DFT results

Formula, Space group, Method, Remark, Result, measured
Li3LaAs2, "P-3m1, #164", r2SCANh, -, magnetic moment 0.00 μB per atom, -
Ba3ZnO4, "P4/mmm, #123", r2SCAN, -, volume 18.9 Å³ per atom, -
PdCu2Be3, "P-3m1, #164", r2SCAN, -, formation energy -0.25 eV per atom, -
Rb2LiGdH6, "Fm-3m, #225", "r2SCAN+U, at the ground state's structure", -, estimated depth of Ce³⁺'s 5d level below the conduction band 0.47 eV, -
La2HfTe4S, "Pbam, #55", r2SCAN+rVV10, -, shear modulus 32 GPa; Young's modulus 81 GPa, -
Si2ON2, Imm2, r2SCAN, -, volume 12.0 Å³ per atom, Si2ON2 (Cmc21): volume 11.70 Å³/atom (diffraction)
Pd2CuHg2, "Cmmm, #65", r2SCAN, -, density 13.13 g/cm³; cohesive energy 2.72 eV/atom; states at Fermi level 0.328 per eV per atom, -
Si2Se3, "R-3, #148", optB86b-vdW, -, barrier to sliding 1.15 meV/Å², -
PbTe, "Cmcm, #63", HSE06+D3, -, formation energy -0.39 eV per atom, PbTe (Fm-3m): formation enthalpy -70.6 kJ/mol (at 298 K)
Zr12Au4C9Bi6 (001), "C2/m, #12", r2SCAN, -, surface energy 0.20 J/m², -
KGa2RuO6, Cmcm, HSE06, -, theoretical least direct gap 2.51 eV, -
Pt8Ge5As3Se8, P1, r2SCAN, -, energy above competing phases 52 meV/atom; cohesive energy 4.42 eV/atom; states at Fermi level 0.36 per eV per atom, -
Mg2Ni2Ta2O9, Pbcn, r2SCAN+U, -, bulk modulus 167 GPa, -
Sr8CuSn7O24, "P-1, #2", r2SCANh, -, formation energy -2.32 eV per atom, -
WCo, "P6_3/mmc, #194", r2SCAN, the magnetic order is undecided, magnetic moment 0.00 μB per atom, -
NbTe2, Cc, r2SCAN+D4, -, magnetic moment 0.00 μB per atom, -